Calculated properties

crystal, symmetry, functional, remark, result, measured
Co6Rh4Pd9Sn, P4/mmm, DFT (r2SCAN), the magnetic order is undecided, largest site-resolved magnetic moment 2.18 μ_B; saturation magnetization 0.00 T; abs(P(EF)) 0.00 %; energy gain of the FM state over the most stable alternative spin configuration -3 meV per magnetic atom, -
MgMn2AlGe2, P4/nmm, DFT (r2SCAN), -, largest site-resolved magnetic moment 3.29 μ_B; saturation magnetization 0.00 T; abs(P(EF)) 0.00 %; energy gain of the FM state over the most stable alternative spin configuration -30 meV per magnetic atom, -
Ni3TeO6, Pnnm, r2SCAN+U, -, largest site-resolved magnetic moment 1.71 μ_B; saturation magnetization 0.00 T; energy gain of the FM state over the most stable alternative spin configuration -28.3 meV per magnetic atom, "Ni3TeO6 (R3): ordered moment 1.93 μB (for Ni, 1.5 K, neutron powder diffraction)"
CuNiO2, C2/m, hybrid DFT (HSE06), -, largest site-resolved magnetic moment 1.68 μ_B; saturation magnetization 0.00 T; energy gain of the FM state over the most stable alternative spin configuration -81 meV per magnetic atom, -
NiMo2O6, Pbcn, r2SCAN+U, the magnetic order is undecided, largest site-resolved magnetic moment 1.69 μ_B; abs(P(EF)) 100 %; energy gain of the FM state over the most stable alternative spin configuration -9 meV per magnetic atom, -
Ca2Fe2O5, P-3m1, r2SCAN+U, -, largest site-resolved magnetic moment 3.70 μ_B; saturation magnetization 0.00 T; energy gain of the FM state over the most stable alternative spin configuration -118.1 meV per magnetic atom, "Ca2Fe2O5 (Pnma): ordered moment 4.5 μB (for Fe, 4.2 K)"
Nb2Mn2Al, C2/m, DFT (PBEsol), the magnetic order is undecided, largest site-resolved magnetic moment 1.13 μ_B; saturation magnetization 0.00 T; abs(P(EF)) 0.00 %; energy gain of the FM state over the most stable alternative spin configuration -4 meV per magnetic atom, -
NiTiB6N6F6, P312, r2SCAN+rVV10, the magnetic order is undecided, largest site-resolved magnetic moment 1.72 μ_B; saturation magnetization 0.11 T; energy gain of the FM state over the most stable alternative spin configuration 0.0 meV per magnetic atom, -